Computed values

r²SCAN predicts that a Mn atom occupying an Ag lattice site in delafossite LuAgO2 (site fraction 1/7) has a total magnetic moment per cell of 4 Bohr magnetons and a largest on-site spin moment of 3.951 Bohr magnetons. GGA-PBE predicts that tetragonal TaNi2 [I4/mmm] has a ΔEf of -0.34 eV per atom. GGA-PBE gives Ge7Si [R3m] an a of 4.050 Å and a unit-cell edge length c of 39.64 Å. Measurements on bulk MgO (magnesia, Fm-3m) find a band gap of 7.8 eV. SCAN gives the (001) face of rock-salt MgO (6.3 Å thick film) a calculated band gap of 4.07 eV. HSEsol predicts that monoclinic ordered Hf0.5Zr0.5Cl4 [P2] (remark: doubtful: it includes the strain energy of another functional's geometry) has a ΔE_mix vs. P2/c HfCl4 and P2/c ZrCl4 of -0.147 meV/atom. GGA-PBEsol predicts that a neutral O vacancy (site 1 of 2) in tetragonal HfZrGe2O8 [I-4] (24-atom supercell, referenced to the pure elements) (remark: doubtful: it includes the strain energy of another functional's geometry) has an E_form of 3.93 eV. AM05 predicts that the (11-20) face of AlB2-type ScB2 [P6/mmm] (10.9 Å thick film) (remark: doubtful) has a N(E) within ~0.2 eV of EF of 0.368 states/eV per atom. optB88-vdW gives FeRu [Fd-3m] (remark: not the ground state) a net magnetic moment μ of 0.92 μB per atom. EAM (force field) gives cubic TaWMo2 [Fm-3m] (remark: without LO-TO splitting) a highest phonon wavenumber at q = 0 (without LO–TO splitting) of 241 cm^-1. r²SCAN+rVV10 predicts that a free-standing 2D crystal of rhombohedral B2O3 [R-3c] (layer count 3) has a direction-averaged hole mass mh (harmonic mean) of 1.230 m₀. In the lab, Mg3P2 (Pn-3m) shows a volume of 20.75 Å³/atom (diffraction). MACE-MPA-0 (machine-learned potential) gives trigonal Mg3P2 [P-3m1] a cell volume per atom of 19.6 Å³ per atom. GGA-PBEsol gives neutral antisite Ge on the Si sublattice (site 1 of 2) in trigonal SnGe9Si2 [P3m1] (36-atom supercell) an average outward breathing displacement of the defect's nearest neighbours of 0.043 Å and a max. displacement of host atoms of 0.046 Å. revPBE+D3(BJ) predicts that the (11-20) surface of CuPt-ordered GaAlAs2 [R3m] (8.0 Å film) has a calculated band gap of 1.11 eV. optB88-vdW predicts that a free-standing 2D crystal of monoclinic HfSSe [P2/m] (1 monolayer) has a cleaving energy of 0.41 J/m^2. HSE predicts that Sn4SSe7 [Pm] has a calculated lowest direct band-gap energy E_dir of 1.205 eV. PET-OMAD-S+D3(BJ) (machine-learned potential) predicts that Ga4TeSe3 [P2/m] has a lowest zone-center optical phonon frequency (negative if imaginary) of 20.74 cm^-1. GGA-PBE gives the (010) surface of In2ScAlN4 [Cm] (5.2 Å film) a valence band maximum below the vacuum level of 4.64 eV. GGA-PBE gives trigonal CaZn2As2 [P-3m1] a ΔEf of -0.65 eV per atom. GGA-PBEsol gives the (100) face of orthorhombic TiPtSi2 [Pmn2_1] (3.6 Å thick film) a N(E) within ~0.2 eV of EF of 0.792 states/eV per atom. GGA-PBE predicts that the (100) face of tetragonal NbGeSb [P4/nmm] (5.5 Å thick film) has a workfunction of 4.36 eV. r²SCAN predicts that the (100) face of orthorhombic PbCaH4 [Pmn2_1] (5.4 Å thick film) has a calculated band gap of 1.68 eV. GGA-PBEsol predicts that the (100) face of orthorhombic InAl2P2As [Imm2] (8.0 Å thick film) has a valence band maximum below the vacuum level of 5.44 eV. MACE-MPA-0 (machine-learned potential) predicts that tetragonal SrCaZr2O6 [I-42m] has a maximum phonon frequency at Γ (simulation cell) of 771.9 cm^-1. GGA-PBE predicts that alpha-ThSi2-type LaSi2 [I4_1/amd] has a N(E) within ~0.4 eV of EF of 0.474 states/eV per atom.